Formula; Space group; System; lab value; Functional; Remark; Result
GaTeCl; Pnnm; sheet, 3 layers; -; HSE06+D3(BJ)-ATM; -; electron affinity 4.0 eV
ScInN2; R3m; -; -; DFT-PBEsol; doubtful; hole mass (harmonic mean over directions) 0.942 m_e
Na1 S2; I4̄2d, tetragonal; V_S⁰ defect (2-fold site), 24-atom supercell; -; DFT (r2SCAN); -; "calculated widest gap near the Fermi level 1.655 eV; calculated gap between filled and empty levels 1.655 eV"
MoRu; P-6m2; neutral Mo vacancy, 36-atom cell, Ru-rich; -; DFT-PBE; -; formation energy 2.6 eV
ordered Na₀.₅Li₀.₅ScF₄; P2/m, monoclinic; -; -; SevenNet-0 (machine-learned potential); doubtful: the cell and its end members may not have kept one structure; energy of mixing from NaScF4 and LiScF4 in the R-3m structure 1.131 meV/atom
S2 W1; P6₃/mmc, hexagonal; atomically thin sheet, 4-layer; S2 W1 (R3m): electron affinity = 3.62 eV (film, 1 layer, inverse photoemission with UPS); rev-vdW-DF2; -; electron affinity 4.2 eV
Ca1 Ge2 Mg1 Si2; R3m, rhombohedral; Ge_Si⁰ defect (site 1 of 2), 24-atom supercell; -; DFT (r2SCAN); -; density of states within about 0.4 eV of the Fermi level 0.167 states/eV per atom
Rh2 Sr1; Fd3̄m, cubic; Cᵢ⁰ defect, 24-atom supercell; -; optB88-vdW; -; density of states within about 0.4 eV of the Fermi level 1.067 states/eV per atom
ordered Hf₀.₅Zr₀.₂₅Ti₀.₂₅O₂; Pmm2, orthorhombic; F_O defect (site 2 of 6), substituted fraction x = 1/16; -; SevenNet-l3i5+D3(BJ) (machine-learned potential); -; substitution energy -0.4 eV
Bi4Se2S3Te; Cm; -; -; PBE+D3(BJ); -; "density 7.318 g/cm³; mean distance to the nearest neighbour 2.850 Å; lattice constant a 19.01 Å; lattice constant b 4.118 Å; lattice constant c 7.118 Å; β of the conventional cell 97.30 °"
ordered AlP₀.₇₅Sb₀.₂₅; R3m, rhombohedral; -; -; DFT-PBEsol; -; volume 23 Å³/atom
As2 Pt1; Pa3̄, cubic; -; -; DFT (r2SCAN); -; "shear modulus (Hill average) 99.18 GPa; Young's modulus (Hill average) 244.5 GPa; elastic constant C11 332.0 GPa; elastic constant C12 62.57 GPa; elastic constant C44 80.66 GPa; Poisson's ratio (Hill average) 0.233"
In2AlP3; P3m1; -; -; DFT-PBEsol; -; formation energy -0.3 eV/atom
Mg3 Mn1 O4; Pm3̄m, cubic; V_Mn⁰ defect, 32-atom supercell; -; DFT-PBEsol; doubtful: the moment doesn't fit the electron count, so bands are partly filled on this k-mesh; "net spin moment of the cell 3.164 μB; largest spin moment on one atom 4.129 μB"
ordered Bi₂Te₀.₂₅Se₀.₇₅; P3m1, trigonal; In_Bi defect (site 6 of 8), substituted fraction x = 1/32; -; PBE+D3(BJ); -; density of states within about 0.4 eV of the Fermi level 0.442 states/eV per atom
chalcopyrite CuInSe₂; I4̄2d, tetragonal; (110) face, thickness t = 4.1 Å; CuInSe2 (chalcopyrite, I-42d): electron affinity = 4.58 eV (300 K); DFT (r2SCAN); -; electron affinity 4.0 eV
ordered Hg₀.₅Cd₀.₅S₀.₅Te₀.₅; R3m, rhombohedral; (112̄0) face, thickness t = 6.7 Å; -; DFT (r2SCAN); -; surface energy 0.2 J/m2
α-cristobalite GeO₂; P4₁2₁2, tetragonal; (001) face, thickness t = 14.4 Å; bulk GeO2 (rutile, P42/mnm): band gap = 4.68 eV (10 K, optical absorption); HSE06@PBE; -; calculated smallest direct gap 4.126 eV
NbMoS2Se2; P3m1; Sb substituting for Mo, 1 in 4; -; DFT-PBE; -; density of states within about 0.4 eV of the Fermi level 0.486 states/eV per atom
Ga3AlP3As; R3m; (11-20) surface, 9.7 Å film; -; DFT-PBEsol; -; ionization potential 5.3 eV
ordered Ga₀.₂Al₀.₈As; I4̄, tetragonal; (100) face, thickness t = 18.0 Å; -; DFT (LDA); -; electron affinity 4.5 eV
Mo1 Si6 W2; C222, orthorhombic; (001) face, thickness t = 19.8 Å; -; DFT (r2SCAN); doubtful: it includes the strain energy of another functional's geometry; surface energy 2.1 J/m2
Zr₂CS MAX phase; -; Ti_Zr defect, substituted fraction x = 1/16; -; PET-MAD-S 1.6 (machine-learned potential); -; substitution energy 0.5 eV
Ca2 F6 Pb1; P3̄m1, trigonal; (101̄0) face, thickness t = 10.3 Å; -; PBE0@PBE; -; calculated smallest direct gap 6.854 eV